{"compound": "Fe6SiB2", "space_group": "Immm, No. 71", "method": "PBEsol+DMFT at 600 K with a fixed double counting, paramagnetic", "DMFT gap in the paramagnetic phase [eV]": 0.0, "DMFT mass enhancement 1/Z": 2.36, "coefficient of the T-linear electronic heat capacity per formula unit in DMFT [mJ/(mol K²)]": 91.7, "largest instantaneous local magnetic moment along one axis from DMFT [μB]": 2.08, "DMFT long-time local moment along one axis in the paramagnetic state, maximum over sites [μB]": 1.23}
{"compound": "LiTm3In4", "space_group": "Im-3m", "method": "DFT-r2SCAN", "remark": "4f moments left out", "net spin moment [μB/atom]": 0.00}
{"compound": "(112) intermetallic Ho4NiRh3 surface", "space_group": "Pmmm, No. 47", "system": "NM calculation", "method": "DFT-r2SCAN", "surface energy σ [J/m^2]": 1.38}
{"compound": "CrOF", "space_group": "Pmn21, No. 31", "method": "r2SCAN+U+rVV10", "formation energy from the elements [eV atom⁻¹]": -2.63}
{"compound": "iron titanium oxide (FeTiO3)", "space_group": "P-1, No. 2", "method": "r2SCAN+U", "formation energy from the elements [eV atom⁻¹]": -2.59, "experiment": "FeTiO3 (R-3): formation enthalpy = -1237 kJ/mol (298 K, Kubaschewski's thermochemical tables)"}
{"compound": "scandium iridium boride (ScIr2B2)", "space_group": "I4/mmm, No. 139", "system": "(001) surface plane", "method": "DFT-r2SCAN", "surface energy σ [J/m^2]": 1.97}
{"compound": "intermetallic TiMn6Al5", "space_group": "Immm, No. 71", "method": "DFT-r2SCAN", "mean atomic volume [Å³ per atom]": 12.9}
{"compound": "ScO", "space_group": "Pmmn", "method": "DFT-r2SCAN", "net spin moment [μB/atom]": 0.00}
{"compound": "(110) ordered InSb0.5P0.5 surface", "space_group": "I-42d, No. 122", "method": "DFT-r2SCAN", "ionization potential [eV]": 5.07}
{"compound": "β-KSiH3", "space_group": "Pnma", "method": "DFT-r2SCAN", "mass loss as H2 in the first decomposition step [%]": 2.87}
{"compound": "calcium mercury antimonide (Ca2HgSb)", "space_group": "Amm2, No. 38", "method": "r2SCAN+rVV10", "density ρ [g/cm3]": 5.80, "energy above the lowest-energy combination of other phases [meV per atom]": 36, "cohesive energy [eV atom⁻¹]": 2.92, "DOS(E_F) [per eV per atom]": 0.22}
{"compound": "ScPO4·2H2O", "space_group": "P21/c", "system": "(001) surface", "method": "r2SCAN+rVV10", "surface energy σ [J/m^2]": 0.55}